First-principles data

CrSi₂ (chromium disilicide) [I4/mmm] | DFT (PBE) | B0 195 GPa [experiment: CrSi2 (P6222): bulk modulus 172 GPa (single crystal)]
Ge2SbGaTe5 [P3m1], +1.2% uniaxial strain along [0001] | AM05 | density of states within about 0.2 eV of the Fermi energy 0.299 states/eV per atom